Computed values

1. Ca₃Al₂O₆ (space group R-3m, rhombohedral): PBEsol ΔSCF, scaled to measurement estimated energy of Ce³⁺'s lowest 4f-5d absorption 2.94 eV
2. BaLaGaO₄ (space group P2₁2₁2₁, orthorhombic): r²SCAN+U ΔSCF, scaled to measurement estimated energy of Ce³⁺'s lowest 4f-5d absorption 3.25 eV
3. NaBa₄Al₂B₈O₁₈Br₃ (space group P4₂nm, tetragonal): r²SCAN+U ΔSCF, scaled to measurement estimated energy of Ce³⁺'s lowest 4f-5d absorption 3.68 eV
4. Sr2Ca(PO4)2 (space group R-3m): r²SCAN+U ΔSCF, scaled to measurement estimated energy of Ce³⁺'s lowest 4f-5d absorption 4.48 eV